MACE-MPA-0 (machine-learned potential) gives ScAl2Sb3 in P-6m2, No. 187 an elastic constant C44 of 29.00 GPa. DFT (PBEsol) gives ordered Hg0.5Zn0.5Se in P6_3mc, No. 186 an elastic constant C44 of 16.93 GPa, a Poisson's ratio (Hill average) of 0.348, a longitudinal speed of sound in a polycrystal of 3.434 km/s, a transverse speed of sound in a polycrystal of 1.660 km/s and an elastic Debye temperature of 188.5 K. DFT (PBEsol) gives Ge2SnSiO8 in Pmmm an electron effective mass of 0.24 m_e. DFT (PBEsol) predicts that Sr2ScNbO6 in C2/c has a volume of 13 Å³/atom. DFT (PBE) gives PtPdAuIn in Pmm2 (-1% biaxial strain in the (001) plane) a computed band gap of 0.0 eV. MACE-MPA-0 (machine-learned potential) gives layered lithium niobite (remark: without LO-TO splitting) a highest zone-center phonon of 534 cm-1. PW91 gives rocksalt tin antimonide in Fm-3m, No. 225 a volume of 30 Å³/atom. When it is measured, the volume is 28.79 Å³/atom (diffraction). DFT (PBE) gives Mg14AlBi in P-6m2, No. 187 a formation energy of 0.0 eV/atom. PBE+D3 predicts that rocksalt sodium iodide has a hole mass (harmonic mean over directions) of 0.764 m_e. DFT (PBE) gives ordered Si0.5Ge0.5 in R-3m, No. 166 (under biaxial strain of +1% in the (10-10) plane) (remark: doubtful: the gap is so narrow that the bands may be inverted) an electron effective mass of 0.04 m_e. MACE-MPA-0 (machine-learned potential) gives YZr3 in Pm-3m, No. 221 a shear modulus (Hill average) of 32.17 GPa, a Young's modulus (Hill average) of 84.30 GPa, an elastic constant C11 of 97.92 GPa, an elastic constant C12 of 62.12 GPa, an elastic constant C44 of 47.61 GPa and a Poisson's ratio (Hill average) of 0.310. DFT (PBEsol) predicts that Rb2PbO3 in Cmcm, No. 63 has a formation energy of -1.3 eV/atom. PBE+U predicts that nickel oxide in R-3m, No. 166 (+1.5% [11-20] uniaxial strain) has a largest spin moment on one atom of 1.711 μB. Experiment gives unstrained NiO (rhombohedral, R-3m) an ordered moment of 2 μB (for Ni, neutron diffraction). PET-MAD-S 1.6 (machine-learned potential) predicts that Mg2Cd2HgSe5 in R3m has a shear modulus (Hill average) of 15.42 GPa, a Young's modulus (Hill average) of 41.75 GPa, an elastic constant C11 of 72.21 GPa, an elastic constant C12 of 37.24 GPa, an elastic constant C13 of 32.92 GPa and an elastic constant C33 of 78.06 GPa. PBE+U predicts that La2FeNiO6 in P2_1/c, No. 14 has a volume of 12 Å³/atom. rVV10 predicts that Cu2CdSnO4 in P4mm, No. 99 has a formation energy of -0.8 eV/atom. DFT (PBEsol) gives HfTaC2 in P4/mmm, No. 123 a lowest optical phonon at the zone centre (negative if imaginary) of 163.0 cm⁻¹. r2SCAN meta-GGA gives rock-salt SrTe in Fm-3m (+1.6% biaxial strain in the (001) plane) a volume of 39 Å³/atom. rigid-ion Morse (force field) predicts that CoZnO2 in R-3m, No. 166 (initial space group R-3m) has a volume of 9 Å³/atom. PBE+D3(BJ) predicts that ordered Hf0.2Ti0.8Se2 in P-3m1, No. 164 (under biaxial strain of -2.4% in the (0001) plane) has a density of states within about 0.4 eV of the Fermi level of 0.313 states/eV per atom, an energy relative to the unstrained cell of 11.06 meV/atom and a mean in-plane stress, positive in tension of -3.378 GPa. DFT (PBEsol) predicts that Pb3Zr2S7 in I4/mmm, No. 139 has a volume of 24 Å³/atom. LAK gives ScTi2BiO6 in R3, No. 146 a density of states within about 0.2 eV of the Fermi level of 0.355 states/eV per atom. DFT (PBEsol) gives Zr2TiTaSi8 in P2, No. 3 (+1.12% shear deformation between [100] and [010]) a computed band gap of 0.0 eV. DFT (PBE) predicts that MoSiAs in P4/nmm, No. 129 (remark: without LO-TO splitting) has a highest zone-center phonon of 438 cm-1.